DFT results

1T-niobium(IV) selenide, under uniaxial strain of -1.2% in the [11-20] direction / optB88-vdW / mean atomic volume: 22.5 A^3/atom [observed: unstrained NbSe2 (P-6m2): volume = 22.24 Å³/atom (diffraction)]
rhombohedral sodium trichloride (R-3m), +1% strain along [1-100], no Poisson relaxation / DFT (r2SCAN) / E(ε) − E(0): -0.361 meV per atom / longitudinal stress in uniaxial tension (+) or compression (−): 0.155 GPa
ScMnGe (I4/mmm) / PBEsol+DMFT / largest lasting magnetic moment of any d shell in the paramagnetic regime: 3.309 Bohr magnetons / maximum short-time (τ = 0) d-shell moment: 3.523 Bohr magnetons
galena (lead sulphide) (Fm-3m), biaxial ε∥ = -0.5%, (110) plane / DFT (r2SCAN) / E(ε) − E(0): 0.480 meV per atom / average in-plane normal stress (+ tensile, − compressive): -0.549 GPa
RuAl2 (I4/mmm), +1% uniaxial strain along [110] / DFT (r2SCAN) / unit cell dimension a: 3.136 Å / cell parameter along the c axis: 8.409 Å / mass per unit volume: 6.227 g/cm3 / nearest-neighbor distance averaged over all atoms: 2.581 Å / shortest Ru–neighbor distance in the first coordination shell: 2.581 Å / maximum first-shell Ru–neighbour separation r_max: 3.136 Å [observed: unstrained RuAl2 (Fddd): density = 6.206 g/cm³ (X-ray)]
monoclinic LuY4LaO9 (Cm) / SevenNet-0 (machine-learned potential) / lowest zone-center optical phonon frequency (negative if imaginary): 69.85 cm^-1
tetragonal CoRh7 (I4/mmm) / DFT-LDA / theoretical E_gap: 0.00 eV
tetragonal CuRhLa2B2N2 (P-4m2) / hybrid DFT (HSE06) / theoretical E_gap: 0.00 eV
tetragonal Al5Fe3 (P4/mmm) / PET-OMat-S (machine-learned potential) / B0: 149 GPa
rhombohedral lead metastannate (R-3c) / r²SCAN+rVV10 / median energy of optical excitations: 6.752 eV / energy relative to the Fd-3m phase: -125.9 meV per atom
MnSe (P63/mmc) / CHGNet 0.3.0 (machine-learned potential) (remark: not the ground state; doubtful: it relaxed to a cell whose proportions differ from the given one's by over 8%) / mean atomic volume: 20.0 A^3/atom [observed: MnSe (P63mc): volume = 24.70 Å³/atom (diffraction)]
orthorhombic Pt2Mo (Immm), biaxial ε∥ = -2%, (010) plane / DFT (r2SCAN) / mean atomic volume: 14.8 A^3/atom [observed: unstrained Pt2Mo (Immm): volume = 14.77 Å³/atom (diffraction)]